First-principles data

Within r2SCAN+D3(BJ), Li2ClF (P4/mmm, no. 123) is found to have a ΔEf of -2.48 eV atom⁻¹. Within PET-OMat-S (machine-learned potential), Ca6Ag6As5P (P-6) is found to have a polycrystalline shear modulus in the Voigt-Reuss-Hill approximation of 36.41 GPa, a polycrystalline Young's modulus (Hill) of 90.78 GPa, a highest Γ-point phonon frequency of the simulation cell of 232.5 cm^-1 and a mixing energy relative to CaAgP and CaAgAs in the P-62m structure of 0.474 meV/atom. a NbZrN2(11-20) slab (P-6m2, no. 187) (film thickness 9.1 Å) was studied in PBE, where its vacuum work function equals 3.22 eV. Within PBEsol, Zn_{i}⁰ in SrZn2P2 (P-3m1, no. 164) (30-atom simulation cell) is found to have a maximum host-atom displacement of 0.135 Å. Within SevenNet-0 (machine-learned potential), HfFeGe (P-62m, no. 189) is found to have a ΔEf of -0.60 eV atom⁻¹. The (11-20) surface of HfZr (P-6m2) (8.0 Å film) was studied in PBE, where its surface energy σ equals 1.75 J/m². Within PBE0@PBE, the (100) surface of Mg5Se2Te3 (C2/m) (13.7 Å film) is found to have a calculated smallest direct gap of 2.643 eV. Experiment gives SrTiO3 (I4/mcm) a volume of 11.84 Å³/atom (diffraction). tetragonal SrTiO3 (I4/mcm, no. 140) was studied in LDA, where its mean atomic volume equals 11.4 Å3/atom. As measured, HfN (Fm-3m) has a volume of 11.53 Å³/atom (diffraction). Within r²SCAN, HfN (P6_3/mmc, no. 194) is found to have a mean atomic volume of 11.6 Å3/atom. Within MACE-MPA-0 (machine-learned potential), a RuCoAl2(110) slab (P4/mmm, no. 123) (film thickness 8.2 Å) is found to have a surface energy σ of 2.13 J/m². Measurements on MgSnO3 (phase not stated) find an optical gap of 3.38 eV (film, direct allowed, spray-deposited from 1:1 Mg:Sn solution, annealed at 500 C, Tauc plot). Within HSE06@PBE, ilmenite-type MgSnO3 (R-3) is found to have a calculated band gap of 4.39 eV. Au_{Cu}⁰ in CuAuSn (I4/mmm, no. 139) (30-atom simulation cell) was studied in PBEsol, where its average DOS within approximately ±0.4 eV of the Fermi level equals 0.295 states/eV per atom.